Calculated properties

When Pd1 Rh8(100) (space group No. 139) (8.0 Å film) is calculated with WC (remark: doubtful: it includes the strain energy of another functional's geometry), the surface energy σ is 2.92 J m-2.
When Au2 Cu1 Sn4 (space group No. 12) is calculated with GAM, the DOS near E_F (about ±0.2 eV) is 0.344 states/eV per atom.
When C1 Ta2 Zr1(100) (space group No. 65) (4.8 Å film) is calculated with r2SCAN+rVV10, the DOS near E_F (about ±0.2 eV) is 0.874 states/eV per atom.
When Au1 In8(100) (space group No. 139) (19.6 Å film) is calculated with HISS, the WF is 3.96 eV.
When Cd4Al15GeAs16S4 (space group R3m) is calculated with DFT-HSE06, the calculated highest occupied to lowest unoccupied eigenvalue gap is 0.000 eV.
We ran r2SCAN+SOC on As1 In6 Sb5 (space group No. 2) and found that its DOS near E_F (about ±0.4 eV) is 0.510 states/eV per atom.
When Zr substituting for Ta in TaW4Mo (space group P21/m) (1 in 4) is calculated with rev-vdW-DF2, the DOS near E_F (about ±0.4 eV) is 0.439 states/eV per atom.
We ran DFT-PBEsol on Pd2 Pt1 Sn4 (space group No. 12) and found that its cell length a is 7.360 Å, its lattice constant b is 4.255 Å, its lattice constant c is 9.644 Å, its calculated density is 10.04 g cm⁻³, its mean nearest-neighbor separation is 2.701 Å and its average distance between Pt and its 8 nearest neighbours is 2.755 Å.
Experimentally, Mo1 Te2 (P63/mmc) has a smallest direct gap of 1.06 eV (roughly, as the A exciton's energy, at an unstated temperature, by spectroscopic ellipsometry, on exfoliated multilayer flakes). We ran r2SCAN+rVV10 on an ultrathin sheet of Mo1 Te2 (space group No. 187) (4 layers) and found that its calculated direct band gap is 1.146 eV.
We ran DFT-r2SCAN on neutral Ni on the Ti site (next to 4 Co, 2 Ni and 5 Si) in Co1 Ni1 Si2 Ti2 (space group No. 26) (24-atom cell) and found that its mean outward relaxation of the nearest neighbours around the defect is -0.028 Å and its maximum host-atom displacement Δr_max is 0.084 Å.
When Ta1 Zn3(0001) (space group No. 194) (6.7 Å film) is calculated with optB86b-vdW, the DOS near E_F (about ±0.2 eV) is 0.966 states/eV per atom.
We ran DFT-PBEsol on Mo2 Ta3 W1 (space group No. 65) and found that its DOS near E_F (about ±0.2 eV) is 0.710 states/eV per atom, its VRH shear modulus G is 84.49 GPa, its Young's modulus (Voigt–Reuss–Hill average) is 227.7 GPa, its ν_VRH is 0.347, its polycrystalline longitudinal sound velocity is 4.829 km/s and its shear sound speed (polycrystalline) is 2.334 km/s.
When BaPt2Zn4 (space group P42/mnm) is calculated with DFT-PBEsol, the incompressibility is 97 GPa.
When a Cr-on-Ti substitution in rhombohedral BaTiO3 (7.14% Cr) is calculated with r2SCAN+rVV10, the total spin moment per cell is 2 μ_B and the max. atomic spin moment m_s is 1.798 μ_B.
In the lab, AgCd2GaS4 (Pmn21) shows a band gap of 2.15 eV (300 K). We ran TASK on wurtz-stannite AgCd2GaS4 and found that its calculated widest DOS gap near the Fermi level E_F is 2.530 eV and its calculated highest occupied to lowest unoccupied eigenvalue gap is 2.530 eV.
We ran SCAN+rVV10 on Hf1 Mo2 O12 Ti1 Zr2 (space group No. 1) (remark: doubtful: it includes the strain energy of another functional's geometry) and found that its formation energy is -3.14 eV/atom.
We ran DFT-HSE06 on the (001) surface of SrMgAg (space group Pnma) (8.8 Å film) (remark: doubtful) and found that its DOS near E_F (about ±0.2 eV) is 0.421 states/eV per atom.
We ran vdW-DF-C09 on a Ni-on-Fe substitution (next to 4 Al and 8 Fe) in Al1 Fe6 Ga1 (space group No. 123) (16.7% Ni) and found that its DOS near E_F (about ±0.4 eV) is 0.751 states/eV per atom, its spin polarisation near the Fermi level is -43.39 %, its total spin moment per cell is 11.73 μ_B and its max. atomic spin moment m_s is 2.307 μ_B.
When Pd4 Ru3 (space group No. 12) is calculated with DFT-r2SCAN, the DOS near E_F (about ±0.4 eV) is 1.177 states/eV per atom.
We ran DFT-PBEsol on neutral Cu on the Ag site (next to 8 Ag and 4 In) in Ag4 Cu1 In1 (space group No. 8) (36-atom cell) and found that its DOS near E_F (about ±0.4 eV) is 0.288 states/eV per atom.
When C2 Cr3(110) (space group No. 63) (5.3 Å film) is calculated with SevenNet-0 (machine-learned potential), the surface energy σ is 2.87 J m-2.
We ran DFT-PBEsol on a film, in (100) orientation, of Au7 Pd5 (about 13 Å thick ({10-12} on the underlying hexagonal axes), with Ni for the outermost Au) and found that its magnetic moment is 0.08 μB/atom.
We ran DFT-PBEsol on Hf1 N1 (space group No. 194) (remark: doubtful) and found that its Fermi velocity averaged over the Fermi surface is 5.067 10⁵ m/s.
We ran r2SCAN+rVV10 on the neutral H interstitial in Mo2 Se8 V1 W1 (space group No. 25) (24-atom cell) and found that its DOS near E_F (about ±0.4 eV) is 0.231 states/eV per atom.
We ran r2SCAN+D3(BJ) on Hf1 Se8 Ta1 Ti1 Zr1 (space group No. 10) and found that its calculated density is 6.615 g cm⁻³, its mean nearest-neighbor separation is 2.621 Å, its cell length a is 6.316 Å, its lattice constant b is 3.645 Å, its lattice constant c is 12.32 Å and its conventional unit-cell parameter β is 90.06 deg.
When a Ga-on-In substitution (next to 1 In and 11 Pd) in In3 Pd13 (space group No. 38) (1 in 6) is calculated with DFT-HSE06, the ΔE_sub is -0.04 eV.
When Hg1 Mg1 S2 (space group No. 26) is calculated with HSEsol, the calculated direct band gap is 2.098 eV.
We ran DFT-r2SCAN on Ag1 Co1 Ti4(101) (space group No. 123) (11.3 Å film) and found that its surface energy σ is 2.25 J m-2.
Measurements on AgAlO2 (Pna21) find an optical gap of 2.95 eV (at an unstated temperature, on a powder). We ran DFT-HSE06 on orthorhombic AgAlO2(100) (10.7 Å film) and found that its calculated E_gap is 2.00 eV.
We ran DFT-PBEsol on a S-on-Cl substitution (site 1 of 2) in Au1 Cl3 Fr1 (space group No. 139) (1 in 24) (remark: doubtful) and found that its calculated widest DOS gap near the Fermi level E_F is 0.483 eV.
We ran DFT-r2SCAN on Ag substituting for Pt (next to 3 Al, 3 Cu and 6 Pt) in Pt3Cu2Al2 (space group R3m) (16.7% Ag) and found that its cell length a is 2.801 Å, its lattice constant c is 44.16 Å, its ⟨d⟩ from the doped site to its 12 NNs is 2.781 Å and its ΔV/V (per-atom volumes) is 1.055 %.
When Ca2 Ni1 (space group No. 63) is calculated with MACE-MPA-0 (machine-learned potential), the cell volume per atom is 28.8 Å3/atom.